Computed values

BaP in P-62m, on the lattice of CaP by HSE => theoretical direct band gap 0.629 eV
B20 NiSi, -1.2% uniaxial strain parallel to [111] by HSEsol => DOS within ~0.2 eV of E_F 0.237 states/eV per atom, elastic strain energy 1.204 meV atom⁻¹, applied uniaxial stress (σ > 0 for tension) -2.721 GPa
LiRuBr4 in I-4 by r²SCAN => volume per atom 32.0 Å^3/atom
LaBiAl2O6 in I4mm, tetragonal by OFR2 (remark: doubtful: the cell and its end members may not have kept one structure) => enthalpy of mixing ΔH_mix from the P4mm end members BiAlO3 and LaAlO3 7.951 meV atom⁻¹
MgCuP in P4/nmm by OFR2 (remark: doubtful: the gap is so narrow that the bands may be inverted) => m_h* (harmonic average over directions) 0.167 m_e
Sr3Ca3SnS8 in R-3m, -1.5% uniaxial strain along [11-20] by r2SCAN+D3(BJ)-ATM => volume per atom 25.8 Å^3/atom
Mg2Nb2O7 in C2/m, monoclinic by HSE => lowest zone-center optical phonon frequency (negative if imaginary) 32.71 cm⁻¹
NaO2Cl in C2/c, monoclinic by RPA@r2SCAN (remark: doubtful: it includes the strain energy of another functional's geometry) => ΔH_f -0.73 eV/atom [measured: formation enthalpy -72.65 kcal/mol (298 K)]
hexagonal BN, +1.2% uniaxial strain parallel to [1-100] by evGW0@r2SCAN => theoretical direct band gap 6.567 eV [measured: BN (hexagonal layered, P63/mmc): smallest direct gap 6.36 eV (film, 300 K, photocurrent excitation spectroscopy)]
FeTaTeSe2 in Pm, monoclinic by r2SCAN+D3(BJ)+SOC (remark: not the ground state) => theoretical bandgap energy 0.00 eV
InGa3N3As in P3m1, trigonal by r²SCAN => DOS within ~0.2 eV of E_F 0.068 states/eV per atom
LaAgAl6 in P4/mmm, tetragonal by GGA-PBEsol => ΔH_f -0.24 eV/atom
Be2SbN3 in Cmc2_1, orthorhombic by GGA-PBEsol => bulk modulus K 171 GPa
InGaY4N6 in Cm by GGA-PBEsol => ΔH_f -1.12 eV/atom
LaIrH6 in R-3m, rhombohedral, -1.2% biaxial strain parallel to (11-20) by r²SCAN => static dielectric constant 25.3
SrGaScS4 in P4/nbm, tetragonal by HSE => theoretical bandgap energy 3.67 eV